When unstrained TaS2 (Fmm2) is measured, the volume is 35.06 Å³/atom (diffraction). 1T-tantalum disulfide [P-3m1, No. 164] (+0.5% [1-100] uniaxial strain) was studied in PBE+D3(BJ), where its mean atomic volume equals 18.5 Å^3/atom.

Ti4C3N [Pm-3m, No. 221] (lattice fixed to that of Hf4C3N) was studied in MACE-MPA-0 (machine-learned potential), where its polycrystalline longitudinal sound velocity equals 8.195 km/s, its S-wave velocity of the polycrystalline material equals 5.381 km/s and its θ_D from elastic constants equals 761.7 K.

Experiment gives AlSb (F-43m) a volume of 28.86 Å³/atom (diffraction). AlSb (aluminum antimonide) [I-4m2, No. 119] was studied in r2SCAN meta-GGA, where its mean atomic volume equals 23.3 Å^3/atom.

BiSb3Se4Te2 [Pm, No. 6] (-1.5% biaxial strain parallel to (001)) was studied in PBE+D3, where its conduction-band effective mass equals 0.12 mₑ.